Calculated properties

## MoFe3Pt4 (space group P4/mmm)
r2SCAN results
shear modulus: 109 GPa
Young's modulus: 281 GPa

## Ca2HfO6Si (space group P2_1/c), (111) face
r2SCAN results
surface energy: 1.5 J/m²

## SnGe2 (space group Pmma), dilute P solute
r2SCAN results
heat of solution of P: 0.14 eV
heat of solution of P at saturation: 0.25 eV
change of volume by one atom of P: -11.5 Å³
excess of the heat at saturation over that from the element: 0.11 eV

## Ni10O9 (space group R-3m)
r2SCAN results
bulk modulus: 205 GPa

## CoPd2Pt2 (space group P2/m), (201) face
r2SCAN results
surface energy: 1.6 J/m²

## Cu2IrZn (space group P2_1/m), spin-restricted
r2SCAN results
volume: 13 Å³ per atom

## AlGa5O9 (space group P-3), (01-12) face
r2SCAN+rVV10 results
surface energy: 1.8 J/m²

## ordered Na0.75Li0.25BaTeF (space group P-42m), K_Ba center
the study of a defect (r2SCAN+rVV10, against HSE06's band edges, with one trapped carrier's self-interaction removed) results
defect's formation energy in mid-gap, under the growth that favours it: -0.18 eV

## Ni2Ir3Ga3 (space group P4/mmm)
r2SCAN results
shear modulus: 93 GPa
Young's modulus: 246 GPa

## RbSr2GdSn12O16 (space group P3)
r2SCAN results
formation energy: -1.8 eV per atom

## copper zinc silicon selenide (space group P-42_1m), H_i center
the study of a defect (r2SCAN, against HSE06's band edges) results
defect's formation energy in mid-gap, under the growth that favours it: 1.66 eV

## CsBO2 (space group R-3c)
HSE06 results
theoretical least direct gap: 5.62 eV

## Rb2Au (space group P42/mnm)
r2SCAN results
bulk modulus: 7 GPa

## beryllium tungstate (space group Pm-3n)
r2SCAN results
net magnetic moment: 0.0 μB per atom

## F6GeRh (space group P-1)
HSE06 results
volume: 13 Å³ per atom

## Hf2O6Ti (space group Pbcn), (311) face
r2SCAN+U results
ionization potential: 7.0 eV

## Mg12Cd5InSe6S12 (space group Cm)
HSEsol results
volume: 24 Å³ per atom

## Ti2MoReRh2C3 (space group P63mc)
r2SCAN results
volume: 12 Å³ per atom

## CaHf2N4Sc (space group R-3m)
r2SCAN results
density: 8.48 g/cm³
energy above competing phases: -6 meV/atom
cohesive energy: 6.72 eV/atom
states at Fermi level: 0.15 per eV per atom

## LaMoN3 (space group C2/c), V_N^{0} center
r2SCAN results
change of the net moment by a vacancy: 1 μB

## FNaO3Sr3 (space group I-43m), (100) face
PBEsol results
surface energy: 0.5 J/m²

## LiNi2Si2 (space group I4/mmm), (001) face, spin-restricted
PBEsol results
surface energy: 1.3 J/m²

## sodium cuprate(III) (space group Cmcm)
r2SCAN+U results
volume: 13 Å³ per atom
expt.: NaCuO2 (C2/m): volume = 11.45 Å³/atom (diffraction)

## Gd3IrTe2 (space group I4/mmm)
r2SCAN+rVV10 results
largest atomic moment: 7.06 μB
magnetisation: 0.00 T
size of the spin polarisation at Fermi level: 0.00 %
lead of parallel spins over the best other order: -5.3 meV per magnetic atom